GaN (P4_2/mnm, #136), neutral nitrogen vacancy, 32-atom cell, Ga-rich growth conditions / MACE-MPA-0 (machine-learned potential) / energy of formation: 2.4 eV
LaRu2GeP (I4mm) / PBEsol / density of states N(E) averaged over approximately E_F ± 0.2 eV: 0.450 states/eV per atom / G_VRH: 85.71 GPa / isotropic Young's modulus in the Voigt–Reuss–Hill (VRH) scheme: 213.4 GPa / c11: 278.2 GPa / c12: 118.0 GPa / c13: 86.11 GPa
YCo3Cu2 (P6/mmm), neutral Y vacancy, 36-atom cell / PBEsol / density of states N(E) averaged over approximately E_F ± 0.4 eV: 0.963 states/eV per atom / spin polarization near the Fermi level: -55.53 % / net magnetic moment of the simulation cell (spin only): 22.99 μ_B / maximum spin magnetic moment on a single atom: 1.442 μ_B
cristobalite-type GeO2 (P4_12_12, #92), selenium atom occupying a germanium lattice site, 1 in every 8 substituted / HSE06 / theoretical largest energy gap near the Fermi level: 4.263 eV / theoretical HOMO-LUMO gap: 4.263 eV; vs expt.: undoped GeO2 (rutile, P42/mnm): band gap = 4.68 eV (10 K, optical absorption)
TiO2-II (Pbcn, #60), potassium atom occupying a titanium lattice site, 1 in every 8 substituted / r²SCAN+D3(BJ)-ATM / energy of substitution: 11.7 eV
Rh2CoAl (Fm-3m) / SevenNet-l3i5 (machine-learned potential) / v_L (polycrystal): 5.482 km s⁻¹ / polycrystalline shear wave velocity: 2.250 km s⁻¹ / θ_D^el: 319.0 K
Y3GaSe2 (Immm), (010) surface, 5.7 Å film / HSE06 (remark: doubtful: it includes the strain energy of another functional's geometry) / E_surf: 0.7 J/m²
Ba5As2P (Ama2, #40) / PET-MAD-S 1.6 (machine-learned potential) / maximum zone-centre phonon frequency ω_max of the modelled cell: 195.3 cm-1
Pd2Ni2PtLa (Cmmm, #65) / HSE06 / theoretical VBM–CBM gap: 0.0 eV
Pt2MnTa (P4/mmm, #123), niobium atom occupying a tantalum lattice site, 1 in every 8 substituted / r²SCAN+rVV10 (remark: doubtful: the average over energy may be far from the value at the Fermi level itself, and can even change the other way) / density of states N(E) averaged over approximately E_F ± 0.4 eV: 0.380 states/eV per atom / spin polarization near the Fermi level: -41.29 %
Hf3CoSi3 (C2/m) / r2SCAN / ΔH_f: -0.8 eV per atom
ScMgS2 (R-3m, #166), (10-10) facet, 10.4 Å thin film / r²SCAN+D3(BJ)-ATM / density of states N(E) averaged over approximately E_F ± 0.2 eV: 0.261 states/eV per atom